Crystal	Symmetry	Case	lab value	Method	Remark	Result
Li₂PtOsO₆	R3̄, rhombohedral	neutral Li vacancy (V_Li), 40 atoms per supercell	-	PBE	-	density of states within about 0.4 eV of the Fermi level 0.409 states/eV per atom
Cd2SSe	R3m	(11-20) surface, 4.2 Å film	-	PBEsol	-	surface energy 0.32 J/m²
CaF2-type NiSi₂(111)	-	15.6 Å thick	-	r2SCAN	doubtful: it includes the strain energy of another functional's geometry	surface energy 1.13 J/m²
PtCuAl₃(112̄0)	P3m1, trigonal	4.2 Å thick	-	PBE	-	work function 4.65 eV
Ta₃W₃Al₂	R32, rhombohedral	Si atom occupying an Al lattice site (Si_Al), x_Si = 12.5%	-	PBEsol	-	lattice constant a 7.137 Å; lattice constant c 8.720 Å; mean distance from the doped site to its 12 nearest neighbours 2.798 Å; change in volume per atom -0.524 %
wurtzite GaAs	P63mc	Fe substituting for Ga, 1 in 18	-	PBEsol	-	lattice constant a 4.000 Å; lattice constant c 6.608 Å; mean distance from the doped site to its 4 nearest neighbours 2.378 Å; change in volume per atom -0.515 %
PbGeBr2I2	P2/m	sheet, 1 layer	-	LDA	-	ionization potential 6.48 eV
ZnP₂(001)	P4₁2₁2, tetragonal	4.6 Å thick	bulk ZnP2 (P43212): smallest direct gap = 2.46 eV (at an unstated temperature)	GLLB-SC	-	calculated smallest direct gap 3.076 eV
CdZnSiS4	Imma	-	-	PET-MAD-S 1.6+D3(BJ) (machine-learned potential)	-	volume 19.1 Å³ per atom
SrSi₂(001)	P4₃32, cubic	4.9 Å thick	-	WC	-	surface energy 0.95 J/m²
Ge2AsP	-	sheet	-	GLLB-SC	-	calculated band gap 2.34 eV
Lu4NiCd	F-43m	-	a = 13.219 Å (Guinier powder X-ray diffraction)	PBEsol	-	lattice constant a 12.99 Å
Sc₂AlN₃(100)	Cmc2₁, orthorhombic	10.6 Å thick	-	PBE	-	ionization potential 2.32 eV
YLuO₃	C2/m, monoclinic	-	-	r2SCAN	-	mean distance from Y to its 7 nearest neighbours 2.356 Å; mean distance from Lu to its 7 nearest neighbours 2.339 Å
Mg2SeS	P4/mmm	-	-	HSE06@PBE	-	calculated band gap 3.08 eV
Si₄Sn₃Ge	Pm, monoclinic	-	-	PET-OMAD-S (machine-learned potential)	-	bulk modulus 61 GPa
rhombohedral GeSe(112̄0)	R3m, rhombohedral	9.8 Å thick	-	PBEsol	-	surface energy 0.40 J/m²
WSTe	R3m, rhombohedral	two-dimensional structure, layer count 1	-	PET-OMAD-S+D3(BJ) (machine-learned potential)	-	cleavage energy 1.09 J/m²
zircon-type ScPO₄	I4₁/amd, tetragonal	-	volume = 10.50 Å³/atom (diffraction)	PBEsol	-	volume 10.4 Å³ per atom
Ga4P2AsSb	R3m	(11-20) surface, 10.0 Å film	-	r2SCAN	-	calculated band gap 0.85 eV
MgZnSi₂O₆	R3, rhombohedral	In atom occupying a Mg lattice site (In_Mg), 1-in-4 replacement	-	AM05	doubtful	net spin moment of the cell 0.414 μB; largest spin moment on one atom 0.148 μB
K2PdAs2	Cmcm	(100) surface, 13.2 Å film	-	r2SCAN	-	electron affinity 2.08 eV
MnP-type VS(001)	-	5.7 Å thick	-	PBEsol	-	density of states within about 0.2 eV of the Fermi level 0.905 states/eV per atom
ferroelectric LiTaO₃	R3c, rhombohedral	Ru atom occupying a Ta lattice site (Ru_Ta), 1-in-8 replacement	-	PBE	-	net spin moment of the cell 3 μB; largest spin moment on one atom 1.878 μB